DFT results

We ran r2SCAN+D3(BJ) on trigonal AsS2 (P-3m1, No. 164) and found that its V/N is 20.0 A^3/atom.
When TiMo3Al8 (Pm) is calculated with r²SCAN, the V/N is 15.6 A^3/atom.
We ran PET-OMAD-S (machine-learned potential) on Pd2Si (P-62m) (-2% biaxial strain in the (10-10) plane) and found that its V/N is 13.7 A^3/atom. Experiment gives unstrained Pd2Si (P-62m) a volume of 13.94 Å³/atom (diffraction).
When monoclinic Hf5Se3S (Cm, No. 8) is calculated with r²SCAN, the V/N is 20.7 A^3/atom.
When tetragonal Fe7AlN2 (iron aluminum nitride) (P4/mmm, No. 123) is calculated with PET-OMat-S (machine-learned potential), the V/N is 10.7 A^3/atom.
When TaWZr2S8 (P3m1) is calculated with r2SCAN+D3(BJ), the V/N is 20.5 A^3/atom.
When orthorhombic Ti-Nb compound Ti5Nb (Amm2, No. 38) is calculated with r²SCAN, the V/N is 17.4 A^3/atom.
When tetragonal Mg-Zr-Cd compound MgZrCd (P4/nmm, No. 129) is calculated with rSCAN, the V/N is 21.6 A^3/atom.
We ran optPBE-vdW on tetragonal La-Ir-Cu-Ga compound La2Ir3CuGa4 (P-4m2, No. 115) and found that its V/N is 19.4 A^3/atom.
When monoclinic CI3F3Si (C2/m, No. 12) (pressure: 3 GPa) is calculated with r2SCAN+D3(BJ), the V/N is 23.5 A^3/atom.
We ran PET-MAD-S 1.6 (machine-learned potential) on rhombohedral Pt-Au-Ag compound PtAuAg2 (R-3m, No. 166) (under uniaxial strain of -2.4% in the [0001] direction) and found that its V/N is 16.6 A^3/atom.
When monoclinic Co-Ag-Al compound Co4Ag3Al (Cm, No. 8) is calculated with EAM (force field), the V/N is 14.1 A^3/atom.
When trigonal Be4CdTe5 (beryllium cadmium telluride) (P3m1, No. 156) is calculated with GFN1-xTB (tight binding), the V/N is 23.7 A^3/atom.
When spinel ZnGa2O4 (Fd-3m) is calculated with MACE-MPA-0 (machine-learned potential), the V/N is 10.8 A^3/atom.
We ran OFR2 on hexagonal UIr3B2 (uranium iridium boride) (P6/mmm, No. 191) and found that its V/N is 13.4 A^3/atom. In experiments on it, the volume is 13.24 Å³/atom (diffraction).
When orthorhombic Rh-Zn-Pd-Bi compound Rh2ZnPdBi8 (Cmmm, No. 65) is calculated with PET-OMAD-S (machine-learned potential), the V/N is 25.5 A^3/atom.
We ran r2SCAN+rVV10 on orthorhombic Sr-Cu-Au-In compound Sr2CuAuIn4 (Amm2, No. 38) and found that its V/N is 24.6 A^3/atom.
When rhombohedral Ga2NAs (R3m, No. 160) ((0001) biaxial strain, ε = +1.6%) is calculated with LDA, the V/N is 16.7 A^3/atom.
We ran HSE06 on tetragonal AgZnPO4 (I-4, No. 82) and found that its V/N is 14.0 A^3/atom. Measurements on AgZnPO4 (P21/c) find a volume of 14.08 Å³/atom (296 K, diffraction).
We ran r2SCAN+D3(BJ) on InSe (C2/m) (-0.5% biaxial strain in the (100) plane) (remark: doubtful: it relaxed to a cell whose proportions differ from the given one's by over 8%) and found that its V/N is 26.6 A^3/atom.
When FeI3 (R-3) is calculated with r2SCAN+rVV10, the V/N is 34.9 A^3/atom.
We ran PBEsol on La2CoO4 (Cmce) (spins alternating (001) planes) and found that its V/N is 12.9 A^3/atom. When La2CoO4 (Cmce) is measured, the volume is 13.50 Å³/atom (diffraction).
When HfZrTi2S4Se4 (C2/m) is calculated with r2SCAN+D3(BJ), the V/N is 22.2 A^3/atom.
We ran r²SCAN on rhombohedral Ni5CuSb2 (nickel copper antimonide) (R3m, No. 160) (R3m ordered phase, 75% dissimilar pairs) and found that its V/N is 13.1 A^3/atom.
When monoclinic C2As2F12N2Te4 (P21/c, No. 14) (pressure: 8 GPa) is calculated with BEEF-vdW, the V/N is 15.4 A^3/atom.
We ran PET-OMat-S (machine-learned potential) on orthorhombic Ir-Co-Pt-Al compound Ir2Co3PtAl2 (Pmmm, No. 47) ((001) biaxial strain, ε = -1%) and found that its V/N is 12.9 A^3/atom.
When trigonal TaMo2Se2Te4 (P3m1, No. 156) is calculated with r2SCAN+rVV10, the V/N is 25.2 A^3/atom.
When infinite-layer SrCuO2 (P4/mmm) is calculated with LAK, the V/N is 13.7 A^3/atom.
We ran optB88-vdW on CdAlH5 (Immm) and found that its V/N is 11.0 A^3/atom.
We ran MACE-MPA-0 (machine-learned potential) on Ni7Ga (I4/mmm) and found that its V/N is 11.2 A^3/atom.
When rhombohedral OsBi6O12 (osmium bismuth oxide) (R-3, No. 148) (pressure: 4 GPa) is calculated with PBEsol, the V/N is 14.3 A^3/atom.
When hexagonal Sr-Ga compound SrGa2 (P6/mmm, No. 191) is calculated with r²SCAN, the V/N is 25.7 A^3/atom.